rhombohedral Fe₅NiO₈ (#166), -0.5% (0001) biaxial strain / DFT-LDA (remark: not the ground state; doubtful) / calculated band gap: 0.0 eV
tetragonal Pt₆AgIn (#123), +2% equibiaxial strain in (110), other strain components zero / GGA-PBEsol / calculated band gap: 0.0 eV
rhombohedral ScAsSe₂Te (#160) / GW (G₀W₀@PBE) (remark: doubtful: the step to a band edge, which was taken from another method's bands, may not hold here) / calculated band gap: 0.5 eV
hexagonal LiMnNBr (#187), at 4 GPa / vdW-DF-cx / calculated band gap: 0.0 eV
WMoTe4 (P-6m2), at 6 GPa / GW (G₀W₀@PBE) / calculated band gap: 0.7 eV
Hf3Fe6Sn2C (P-3m1) / LAK (remark: doubtful: so small a gap may close between the k-points) / calculated band gap: 0.1 eV
AgSbTeSe (R3m), on the lattice of AuSbTeSe / LAK / calculated band gap: 0.0 eV
tetragonal InPS₄ (#82), uniaxial [001] strain of -1.5% / PBE0@PBE / calculated band gap: 4.1 eV; vs observed: unstrained InPS4 (I-4): band gap = 3.44 eV
cubic Ir₃Pt (#221) / GGA-PBE / calculated band gap: 0.0 eV
trigonal LiCrAsI (#156) / HSEsol / calculated band gap: 0.5 eV
monoclinic Ag₂TaNbO₆ (#8) / DFT-LDA / calculated band gap: 1.5 eV
tetragonal SnS₂ (#122) / r2SCAN meta-GGA / calculated band gap: 2.1 eV; vs observed: SnS2 (P-3m1): band gap = 2.34 eV (indirect absorption edge at 5-300 K)
tetragonal Pb₂ZrTiO₆ (#87) / HSE06 hybrid DFT / calculated band gap: 3.4 eV
monoclinic ordered SnS₀.₅Te₀.₅ (#6), +1.5% (010) biaxial strain / r²SCAN+rVV10 / calculated band gap: 0.0 eV
15R-SiC, +1% equibiaxial strain in (0001), other strain components zero / mBJ / calculated band gap: 2.9 eV; vs observed: unstrained SiC (15R, R3m): band gap = 2.9 eV (300 K)
monoclinic SiO₂ (#9), uniaxial [100] strain of -4.5%, laterally clamped / r2SCAN meta-GGA / calculated band gap: 6.3 eV; vs observed: unstrained SiO2 (amorphous, fused silica): band gap = 9.0 eV (298 K)
trigonal HfSnO₄ (#164) / r2SCAN meta-GGA / calculated band gap: 3.0 eV
HfPtSe₃Te, 2D sheet, in-plane εxx = εyy = +0.8% / GGA-PBEsol / calculated band gap: 0.0 eV
orthorhombic Fe₇Co (#65), [010], [001] shear strain component = +3.6% / GGA-PBE / calculated band gap: 0.0 eV
monoclinic Cu₂InAlO₄ (#10) / DFT-LDA / calculated band gap: 0.9 eV
rhombohedral Ca₂MgZn₃O₆ (#146), -1% (0001) biaxial strain / GGA-PBEsol / calculated band gap: 1.6 eV
tetragonal LaRu₂P₂ (#139), -2.4% (110) biaxial strain / GGA-PBE / calculated band gap: 0.0 eV; vs observed: unstrained LaRu2P2 (I4/mmm): band gap = 0 eV (a metal, no gap)
SnGe2SiO8 (Immm), +4.5% uniaxial strain along [001], other dimensions held / GGA-PBEsol / calculated band gap: 1.7 eV
hexagonal InP (#186), at 10 GPa / PBE0@PBE / calculated band gap: 2.8 eV; vs observed: InP (P63mc): band gap = 1.42 eV (nanostructure, 300 K, photoluminescence)